Simulation summary

GFN1-xTB (tight binding) gives GaAl5As6 (Pmm2, orthorhombic) (-1.2% biaxial strain parallel to (001)) a cell volume per atom of 21.8 Å3/atom. AM05 predicts that Ti6C5N (C2/m, monoclinic) (remark: doubtful: it includes the strain energy of another functional's geometry) has a formation enthalpy of -1.15 eV per atom. PET-OMat-S (machine-learned potential) predicts that WCoCu (I4mm, tetragonal) has a formation enthalpy of 0.23 eV per atom. r2SCAN meta-GGA gives Zr2V2B3 (C2/m) (+2% biaxial strain in the (010) plane) a cell volume per atom of 14.1 Å3/atom. HSE12 predicts that Y2ZnIn (P4/mmm, tetragonal) has a computed band gap of 0.00 eV. RS-DDH gives C4H9NO4S (Pc) a computed band gap of 7.53 eV. r2SCAN+D3(BJ) predicts that C6H4F4Br2N2 (P-1, triclinic) has a formation enthalpy of -0.53 eV per atom. r2SCAN meta-GGA predicts that CdSiN2 (R-3m, rhombohedral) has a D(E) averaged from about 0.2 eV below to about 0.2 eV above E_F of 0.165 states/eV per atom and an average Fermi velocity of 2.221 10⁵ m/s. HSE12s gives LiBi2NbO6 (R3, rhombohedral) (R3-ordered, unlike-pair fraction 67%) (remark: doubtful: a label or description may not fit the structure that was computed) a photon energy at which the absorption coefficient reaches 10 μm⁻¹ of 3.917 eV, a spectral reflectance at 589 nm of 19.09 %, a RI at 589 nm of 2.552, an imaginary refractive index (589 nm) of 0.000, a RI at 193 nm of 2.445 and an imaginary refractive index (193 nm) of 1.900. DFT-LDA gives Zr4PtCu (I422, tetragonal) (remark: doubtful: it includes the strain energy of another functional's geometry) a formation enthalpy of -0.45 eV per atom. PET-OMat-S (machine-learned potential) gives Zr2Ru3PtSi2Ge (Amm2, orthorhombic) a compression modulus of 194 GPa. MS-PBEl gives PtNi2Si (I-4m2) (on the lattice of PtNi2Ga) a D(E) averaged from about 0.2 eV below to about 0.2 eV above E_F of 0.767 states/eV per atom, an average Fermi velocity of 3.334 10⁵ m/s and a largest atomic spin magnetic moment of 0.001 Bohr magnetons. DFT (PBEsol) predicts that wurtzite GaAs (P6_3mc, hexagonal) (+3% biaxial strain parallel to (11-20)) has an E_strained − E_unstrained of 17.83 meV atom⁻¹ and a direction-averaged in-plane stress σ_ip (positive for tension) of 4.121 GPa. DFT (PBEsol) predicts that AgBiSiSe4 (C2) (C2 order) has a formation enthalpy of -0.24 eV per atom. DFT (PBEsol) gives YAuO2 (P6_3/mmc, hexagonal) (+1% equibiaxial strain in (0001), other strain components zero) an E_strained − E_unstrained of 2.177 meV atom⁻¹ and a direction-averaged in-plane stress σ_ip (positive for tension) of 2.375 GPa. DFT (PBEsol) predicts that Ni2RhAl5 (Imm2) has a cell volume per atom of 13.1 Å3/atom. DFT (PBEsol) gives V2Mn3CoSi2 (R3m, rhombohedral) a shear modulus (VRH average) of 147.0 GPa, a Young's modulus E in the Hill approximation of 373.3 GPa, an elastic stiffness constant C11 of 466.3 GPa, an elastic stiffness constant C12 of 173.9 GPa, an elastic stiffness constant C13 of 170.4 GPa and an elastic stiffness constant C33 of 469.8 GPa. r2SCAN+rVV10 gives CoNi3GeSi3 (Pm) (on the lattice of CoPt3GeSi3) a D(E) averaged from about 0.2 eV below to about 0.2 eV above E_F of 0.386 states/eV per atom. vdW-DF2 predicts that MoSi3C4 (Fmm2) (Amm2 order) has a D(E) averaged from about 0.4 eV below to about 0.4 eV above E_F of 0.514 states/eV per atom. evGW0@r2SCAN predicts that tetragonal BiOBr (-1.5% biaxial strain parallel to (001)) has a photon energy at which the absorption coefficient reaches 10 μm⁻¹ of 5.223 eV, a spectral reflectance at 589 nm of 16.52 %, a RI at 589 nm of 2.370, an imaginary refractive index (589 nm) of 0.000, a RI at 193 nm of 3.372 and an imaginary refractive index (193 nm) of 1.637. Measurements on BiOBr (layered BiOBr, P4/nmm) find a refractive index of 2.2 (nanostructure, at 1550 nm, in the basal plane, spectral ellipsometry). SevenNet-l3i5 (machine-learned potential) gives Ba3ZnP2O (P4/mmm, tetragonal) a formation enthalpy of -1.29 eV per atom. HSEsol gives Fe5Co6Ga (Cmmm, orthorhombic) (shear strain of +2.25% between the [001] and [010] directions) a D(E) averaged from about 0.4 eV below to about 0.4 eV above E_F of 0.134 states/eV per atom, a degree of spin polarisation around E_F of 80.17 % and a largest atomic spin magnetic moment of 3.239 Bohr magnetons. DFT (PBEsol) predicts that Cu2BiScSe4 (Amm2, orthorhombic) has a lattice parameter along the a axis of 4.101 Å, a length of lattice vector b of 8.989 Å, a unit cell dimension c of 10.54 Å, a crystal density of 5.958 g/cm^3 and an average nearest-neighbor distance of 2.482 Å. PET-OMAD-S+D3(BJ) (machine-learned potential) gives Ti2Sn2S7Se (P3m1, trigonal) a minimum optical phonon frequency ω_min at the Γ point (imaginary modes negative) of 25.83 cm⁻¹.